Calculations on trigonal Te (space group P3121) (at 1.5 GPa) with PBE+rVV10L (remark: without LO-TO splitting) yield a highest Γ-point phonon frequency of 126 1/cm. Experimentally, Te (crystalline tellurium, P3121) at ambient pressure has a highest zone-centre phonon of 142 cm⁻¹ (Raman scattering). Calculations on CsCl-type TiRu with TPSS yield an electronic DOS in a window of about ±0.2 eV centered on the Fermi energy of 0.246 states/eV per atom and a mean Fermi speed of 7.160 10⁵ m/s. With PET-MAD-S 1.6 (machine-learned potential), we obtain for Hg5S3Se2 (space group R3m) a volume of 27.6 Å^3/atom. With r²SCAN, we obtain for HfSn3O8 (space group C222) a volume of 13.7 Å^3/atom. Calculations on ZrNb2MoN4 (space group P2/m) with PBEsol yield a lattice constant a of 5.058 Å, a b lattice parameter of 2.929 Å, a unit-cell edge length c of 5.797 Å, a mass density of 8.294 g/cm3, a mean nearest-neighbor separation of 2.198 Å and an angle between the a and c axes of the conventional cell of 90.14 degrees. With PBE, we obtain for T′-Nd2CuO4 (space group I4/mmm) a lattice constant a of 3.950 Å, a unit-cell edge length c of 11.97 Å, a mass density of 7.394 g/cm3, a mean nearest-neighbor separation of 2.177 Å, a shortest Cu–neighbor distance in the first coordination shell of 1.975 Å and a maximum distance from Cu to its first-shell neighbors of 1.975 Å. Experimentally, Nd2CuO4 (I4/mmm) has a = 3.9, c = 12.2 Å (T' (214-T'), approximate, rounded value) and a density of 7.3 g/cm³ (tetragonal). Calculations on Ga6AsSb5 (space group Cm) with PET-OMAD-S (machine-learned potential) yield a heat of formation of -0.14 eV/atom. With PET-MAD-S 1.6 (machine-learned potential), we obtain for LaPt2GeSi (space group Pmm2) a volume of 18.9 Å^3/atom.